Computed values

When CdBe4Se5 [P3m1] is calculated with DFT (PBEsol), the average volume per atom is 19 A^3/atom.

When GaIn3NAs3 [R3m] (under 8 GPa) is calculated with DFT (PBEsol), the average volume per atom is 21 A^3/atom.

We ran DFT (PBEsol) on ilmenite SnCdO3 (+1.2% axial strain in the [1-100] direction) and found that its average volume per atom is 13 A^3/atom.

When BiNiZr2P [P63/mmc] is calculated with vdW-DF3-opt2, the average volume per atom is 19 A^3/atom.

We ran OFR2 on BiTh [R-3m] and found that its average volume per atom is 30 A^3/atom.

In the lab, Sn2Ba (P-3m1) shows a volume of 34.65 Å³/atom (293 K, diffraction). When Sn2Ba [P6/mmm] is calculated with DFT (PBEsol), the average volume per atom is 34 A^3/atom.

In experiments on Fe3Sn (P63/mmc), the volume is 13.98 Å³/atom (diffraction). When Fe3Sn [Pm-3m] is calculated with DFT (LDA), the average volume per atom is 13 A^3/atom.

We ran PET-OMat-S (machine-learned potential) on CdAu2GeS4 [Pmn21] and found that its average volume per atom is 25 A^3/atom.

We ran PET-OMat-S (machine-learned potential) on Ga2InB3As6 [P3m1] and found that its average volume per atom is 19 A^3/atom.

In the lab, AuAg3Te2 (I4132) shows a volume of 23.37 Å³/atom (diffraction). We ran SevenNet-0 (machine-learned potential) on petzite AuAg3Te2 and found that its average volume per atom is 24 A^3/atom.

We ran PET-OMat-S (machine-learned potential) on VZr3 [Cmcm] and found that its average volume per atom is 21 A^3/atom.

When WC-type RuB (+1.6% axial strain in the [11-20] direction) is calculated with DFT (PBEsol), the average volume per atom is 10 A^3/atom.